Q: What does r2SCAN give for zinc blende aluminium arsenide (F-43m, no. 216) (biaxial ε∥ = +0.8%, (111) plane)?
A: The V/N is 23.1 A^3/atom.
As measured, unstrained AlAs (F-43m) has a volume of 22.67 Å³/atom (diffraction).

Q: What does r2SCAN+SOC give for SrRh2 (Fd-3m, no. 227)?
A: The V/N is 19.0 A^3/atom.

Q: What does LDA give for Li2CAs2 (I4/mmm, no. 139)?
A: The V/N is 25.4 A^3/atom.

Q: What does GFN1-xTB (tight binding) give for ordered Sn0.5Ge0.25Si0.25 (P-4m2, no. 115) (biaxial ε∥ = +3.6%, (001) plane)?
A: The V/N is 28.6 A^3/atom.

Task: estimate the PET-OMAD-S (machine-learned potential) result for ordered Sn0.5Ge0.5 (Pmma, no. 51).
Answer: V/N 28.6 A^3/atom

Task: estimate the Stillinger-Weber (force field) result for ordered HgTe0.75Se0.25 (P-43m, no. 215).
Answer: V/N 32.2 A^3/atom

Q: What does PBEsol give for bcc chromium metal?
A: The V/N is 11.1 A^3/atom.
Measurements on Cr (Im-3m) find a volume of 11.99 Å³/atom (diffraction).

Q: What does r2SCAN give for rock-salt ZrC (Fm-3m)?
A: The V/N is 13.1 A^3/atom.
Measurements on it find a volume of 12.98 Å³/atom (298 K, diffraction).

Q: What does PBEsol give for HfNiGe (F-43m)?
A: The V/N is 16.1 A^3/atom.

Q: What does PET-OMat-S (machine-learned potential) give for C54-titanium disilicide?
A: The V/N is 14.1 A^3/atom.
As measured, it has a volume of 14.14 Å³/atom (diffraction).

Q: What does LDA give for Lu3PbC (Pm-3m)?
A: The V/N is 20.2 A^3/atom.

Q: What does PBEsol give for ordered Sc0.5Ga0.5N (R-3m, no. 166) (biaxial ε∥ = +1%, (0001) plane)?
A: The V/N is 10.4 A^3/atom.